Calculated properties

Calculations on SrRh2Ga5 [Immm] with r²SCAN yield a volume per atom of 19 Å³/atom.
With r²SCAN, we obtain for Ag8BaPd4 [I4/mmm] a volume per atom of 19 Å³/atom.
With r²SCAN, we obtain for CaSn5Sr2 [Cmcm] a volume per atom of 30 Å³/atom.
Calculations on arsenic pentaselenide [Fdd2] with r²SCAN+rVV10 yield a volume per atom of 31 Å³/atom.
With r²SCAN+rVV10, we obtain for fluorosulfuryl azide [P212121] a volume per atom of 14 Å³/atom.
Calculations on Ag4CdSr [Cmmm] with r²SCAN yield a volume per atom of 22 Å³/atom.
With r²SCAN, we obtain for Ni2O4Sc [I41/a] a volume per atom of 10 Å³/atom.
With r²SCAN, we obtain for BaNb7O9 [P4/mmm] a volume per atom of 13 Å³/atom. In experiments on BaNb7O9 (P4/mmm), the volume is 12.86 Å³/atom (diffraction).
Calculations on In2PPt8 [P4/mmm] with r²SCAN yield a volume per atom of 16 Å³/atom.
Calculations on LiNbO3-type zinc metatitanate [R3c] with r²SCAN+rVV10 yield a volume per atom of 10 Å³/atom.
Calculations on Gd7Ni2Te2 [Imm2] with r²SCAN yield a volume per atom of 27 Å³/atom.
With r²SCAN+rVV10, we obtain for alpha-beryllium oxide a volume per atom of 7 Å³/atom. When BeO (P63mc) is measured, the volume is 6.90 Å³/atom (diffraction).
Calculations on GeScZn2 [P4/mmm] with r²SCAN yield a volume per atom of 16 Å³/atom.
With r²SCAN+rVV10, we obtain for CuIn2Mg [Cmcm] a volume per atom of 20 Å³/atom.
With r²SCAN+rVV10, we obtain for In4P6S18 [P21/c] a volume per atom of 22 Å³/atom. Measurements on In4P6S18 (P21/c) find a volume of 22.39 Å³/atom (diffraction).
With r²SCAN, we obtain for C2GaHf4 [Cmcm] a volume per atom of 16 Å³/atom.
With r²SCAN, we obtain for Ca2Zn17 [R-3m] a volume per atom of 16 Å³/atom.
Calculations on CaClO2Sb [Cmcm] with r²SCAN+rVV10 yield a volume per atom of 17 Å³/atom.
With r²SCAN, we obtain for CdMg2Se3 [Cc] a volume per atom of 27 Å³/atom.
Calculations on In4Pd3Pt [Im-3m] with r²SCAN yield a volume per atom of 18 Å³/atom.
Calculations on C3N2Zr8 [C2/m] with r²SCAN yield a volume per atom of 16 Å³/atom.
With r²SCAN, we obtain for GeLiMg [Pmmn] a volume per atom of 17 Å³/atom.
Calculations on AlY3 [P63/mmc] with r²SCAN yield a volume per atom of 28 Å³/atom.
Calculations on CoMn6Os [Cmmm] with r²SCAN yield a volume per atom of 13 Å³/atom.
Calculations on ordered Mg0.125Cd0.875O [P3m1] with r²SCANh yield a volume per atom of 16 Å³/atom.
With rev-vdW-DF2, we obtain for ThTe2I2 [C2/m] a volume per atom of 40 Å³/atom. In the lab, it shows a volume of 39.44 Å³/atom (diffraction).
With r²SCAN, we obtain for AuCdPd4 [C2/m] a volume per atom of 16 Å³/atom.
With r²SCAN, we obtain for BeHgS2 [I-42d] a volume per atom of 19 Å³/atom.
With r²SCAN, we obtain for MgMnO4Ti [Imma] a volume per atom of 11 Å³/atom.
Calculations on Dy3Mg8 [R-3m] with r²SCAN yield a volume per atom of 25 Å³/atom.
Calculations on CoV7 [Im-3m] with r²SCAN yield a volume per atom of 13 Å³/atom.
With r²SCAN+rVV10, we obtain for Li3Sn4Zn2 [P63/mmc] a volume per atom of 21 Å³/atom. As measured, Li3Sn4Zn2 (P63/mmc) has a volume of 21.82 Å³/atom (293 K, diffraction).